First-principles data

ZnNiRuY2 (space group Imm2), (001)-plane biaxial strain: -1% by r2SCAN meta-GGA → N(E) within ~0.2 eV of EF 0.594 states/eV per atom, energy relative to the unstrained structure 1.676 meV/atom, average in-plane normal stress (+ tensile, − compressive) -1.557 GPa
CsLiO2Cl (space group Cm) by r2SCAN meta-GGA → N(E) within ~0.2 eV of EF 0.865 states/eV per atom
AlSc2 (space group I4/mmm) by HISS+SOC → N(E) within ~0.2 eV of EF 0.643 states/eV per atom, avg. Fermi velocity vF 4.383 10⁵ m/s
B2 MoW (space group Pm-3m) by GAM → N(E) within ~0.2 eV of EF 0.489 states/eV per atom, avg. Fermi velocity vF 5.840 10⁵ m/s, energy relative to the Cmmm phase -9.65 meV/atom
CuRuTi (space group I4mm) by DFT (PBEsol) → N(E) within ~0.2 eV of EF 0.899 states/eV per atom, avg. Fermi velocity vF 2.369 10⁵ m/s, Hill shear modulus 69.17 GPa, modulus of elasticity (Hill average) 185.6 GPa, C11 279.1 GPa, C12 171.6 GPa
Ti2NbPt (space group Fm-3m) by HISS+SOC → N(E) within ~0.2 eV of EF 0.729 states/eV per atom, avg. Fermi velocity vF 3.380 10⁵ m/s
ZnAg2Au (space group I4/mmm) by r2SCAN meta-GGA → N(E) within ~0.2 eV of EF 0.262 states/eV per atom, avg. Fermi velocity vF 13.45 10⁵ m/s, isotropically averaged Drude plasma energy 8.648 eV, Drude ħω_p (ab-plane component) 8.536 eV, free-carrier plasma energy in the c direction 8.868 eV, direction-averaged resistivity scaling figure of merit (ρ0λ) 8.984 10⁻¹⁶ Ω m²
Ni2Mo (space group Fd-3m), with the lattice vectors of NbNi2 by HSE06 hybrid DFT → N(E) within ~0.2 eV of EF 0.474 states/eV per atom, spin polarisation near the Fermi level -17.79 %, largest single-site spin moment (m_max) 0.930 μ_B
ZrTe (zirconium monotelluride) (space group P-6m2) by r2SCAN+SOC → N(E) within ~0.2 eV of EF 0.151 states/eV per atom, avg. Fermi velocity vF 2.936 10⁵ m/s
Pd8TeS (space group P-4), -2.4% biaxial strain in the (001) plane, other dimensions held by r2SCAN+SOC → N(E) within ~0.2 eV of EF 0.427 states/eV per atom, energy relative to the unstrained structure 19.84 meV/atom, average in-plane normal stress (+ tensile, − compressive) -8.839 GPa
Co2BaGe2 (space group I4/mmm), with the lattice vectors of CaCo2Ge2 by SOGGA → N(E) within ~0.2 eV of EF 0.575 states/eV per atom
Heusler GaCo2Hf, ε_[111] = -1%, uniaxial by AM05 → N(E) within ~0.2 eV of EF 0.539 states/eV per atom, avg. Fermi velocity vF 3.172 10⁵ m/s, spin polarisation near the Fermi level 37.80 %, largest single-site spin moment (m_max) 0.511 μ_B, energy relative to the unstrained structure 1.149 meV/atom, axial stress under uniaxial loading (tensile positive) -2.802 GPa
GaInCa6O2 (space group Fm-3m) by WC → N(E) within ~0.2 eV of EF 0.736 states/eV per atom
ScP2 (space group P6/mmm) by DFT (PBEsol) → N(E) within ~0.2 eV of EF 0.479 states/eV per atom, avg. Fermi velocity vF 8.116 10⁵ m/s
Zn2AgLu (space group R-3m), with the lattice vectors of LaAgZn2 by r2SCAN+SOC → N(E) within ~0.2 eV of EF 0.704 states/eV per atom, avg. Fermi velocity vF 5.771 10⁵ m/s
Sc3La2P4As (space group Imm2), (010) in-plane biaxial strain of +2.4%, no out-of-plane cell relaxation by DFT (PBEsol) → N(E) within ~0.2 eV of EF 0.131 states/eV per atom, energy relative to the unstrained structure 16.50 meV/atom, average in-plane normal stress (+ tensile, − compressive) 4.702 GPa
Ta5Pd2 (space group I4/mmm), +2.4% biaxial strain in the (001) plane by HSE06 hybrid DFT → N(E) within ~0.2 eV of EF 0.746 states/eV per atom, energy relative to the unstrained structure 16.94 meV/atom, average in-plane normal stress (+ tensile, − compressive) 5.502 GPa
SnCuNi2 (space group I4/mmm) by r2SCAN meta-GGA → N(E) within ~0.2 eV of EF 0.549 states/eV per atom, avg. Fermi velocity vF 5.355 10⁵ m/s
FeRhSi2 (space group P4/mmm), on the lattice of FeCoSi2 by DFT-LDA → N(E) within ~0.2 eV of EF 0.715 states/eV per atom, avg. Fermi velocity vF 2.926 10⁵ m/s, spin polarisation near the Fermi level 40.01 %, largest single-site spin moment (m_max) 0.571 μ_B
CdLaSi2 (space group P-3m1) by DFT-LDA → N(E) within ~0.2 eV of EF 0.423 states/eV per atom
NaNiO2 (space group P21/c), +4.5% shear strain between [100] and [010] by DFT (PBEsol) → N(E) within ~0.2 eV of EF 0.200 states/eV per atom, spin polarisation near the Fermi level 94.74 %, largest single-site spin moment (m_max) 0.723 μ_B, energy relative to the unstrained structure 3.390 meV/atom, shearing stress 2.467 GPa [observed: unstrained NaNiO2 (monoclinic Jahn-Teller distorted layered structure, C2/m): ordered moment 1 μB (powder, for Ni, neutron diffraction)]
Ir4LaSr (space group F-43m) by r2SCAN meta-GGA → N(E) within ~0.2 eV of EF 0.954 states/eV per atom, Hill shear modulus 53.36 GPa, modulus of elasticity (Hill average) 145.3 GPa, C11 236.6 GPa, C12 143.3 GPa, C44 58.40 GPa
Sn2CdAs2 (space group R-3m), applied [11-20]–[1-100] shear of +3% by HSE06 hybrid DFT → N(E) within ~0.2 eV of EF 0.254 states/eV per atom, energy relative to the unstrained structure 1.922 meV/atom, shearing stress 0.823 GPa
HfNi4Au (space group F-43m) by r2SCAN+rVV10 → N(E) within ~0.2 eV of EF 0.592 states/eV per atom